Compound; Space group; Case; Method; Remark; Result; experiment
orthorhombic InVO4; -; [010], [001] shear strain component = +2.25%; PET-OMat-S (machine-learned potential); without LO-TO splitting; maximum zone-center phonon frequency (no LO-TO splitting) 896 cm-1; unstrained InVO4 (Cmcm): highest zone-centre phonon 918 cm⁻¹ (Raman)
In2Ga3P3Bi2; R3m; -; PET-MAD-S 1.6 (machine-learned potential); -; incompressibility 54 GPa; -
NaLi2TaSSe3; Cm; -; DFT-LDA; doubtful; direction-averaged hole mass mh (harmonic mean) 2.244 m₀; -
Mg4CdSSe4; Imm2; -; DFT (r2SCAN); -; formation energy from the elements -1.35 eV atom⁻¹; -
BiVO4; C2; -; hybrid DFT (HSE06); -; "lattice constant a 7.842 Å; cell parameter along the b axis 5.684 Å; c 5.313 Å; density 5.475 g/cm³; average nearest-neighbor distance 1.769 Å; angle between the a and c axes of the conventional cell 123.9 °"; BiVO4 (pucherite, Pbcn): density 6.57 g/cm³ (calculated from X-ray cell)
W2SiGe; P2/m; -; PET-OMAD-S (machine-learned potential); -; formation energy from the elements 0.28 eV atom⁻¹; -
CrIr3; Pm-3m; (110)-plane biaxial strain: -0.75%; PBEsol+DMFT; -; "largest local d moment surviving at long times in the paramagnet 1.014 Bohr magnetons; instantaneous d-shell moment (maximum over sites) 2.261 Bohr magnetons; quasiparticle mass enhancement 1.708"; -
bcc Ba; -; -; DFT (r2SCAN); -; "D(E) averaged from about 0.2 eV below to about 0.2 eV above EF 1.260 states/eV per atom; mean carrier speed at the Fermi energy 3.945 10⁵ m/s; G_VRH 6.15 GPa; VRH Young's modulus 14.89 GPa; elastic stiffness constant C11 12.93 GPa; elastic stiffness constant C12 6.38 GPa"; shear modulus 4.84 GPa, Young's modulus 12.8 GPa (A2, 298 K), C11 12.6 GPa (single crystal), C12 8 GPa (single crystal)
In2AlBN4; Amm2; -; hybrid DFT (HSE06); -; atomic volume 11.4 Å³/atom; -
TaAl3; P4/mmm; -; WC; -; atomic volume 16.5 Å³/atom; TaAl3 (I4/mmm): volume 15.75 Å³/atom (293 K, diffraction)
ZnCd3SSe2Te; P1; -; DFT (PBEsol); -; average distance from Cd to its 4 nearest neighbors 2.650 Å; -
CaSnSe2; R-3m; -; hybrid DFT (HSE06); -; "calculated lowest direct band-gap energy E_dir 1.482 eV; direction-averaged hole mass mh (harmonic mean) 0.281 m₀"; -